Simulation summary

CaLa2Ir (R3m) (at p = 4 GPa) was studied in AM05, where its V/N equals 31.5 Å3/atom.

Within PBEsol, Ra2SrSe3 (Immm) is found to have a V/N of 35.5 Å3/atom.

CuInSSe (I212121) (-1.5% uniaxial strain along [001]) was studied in PBEsol, where its V/N equals 22.3 Å3/atom.

FeScF6 (R-3) was studied in PBEsol (remark: doubtful: two programs disagree under PBEsol), where its V/N equals 14.8 Å3/atom.

Al2PAs (Pmc21) was studied in PBEsol, where its V/N equals 21.7 Å3/atom.

copper(I) tetracyanoborate (CuBC4N4) (P-43m) ((001)-plane biaxial strain: -0.8%) was studied in PET-MAD-S 1.6 (machine-learned potential), where its V/N equals 15.6 Å3/atom.

Within optPBE-vdW, Ag3Al (Cmmm) is found to have a V/N of 17.4 Å3/atom.

Ba2LaNbO6 (C2/m) was studied in r2SCAN+D3(BJ)-ATM, where its V/N equals 16.1 Å3/atom. As measured, it has a volume of 16.10 Å³/atom (diffraction).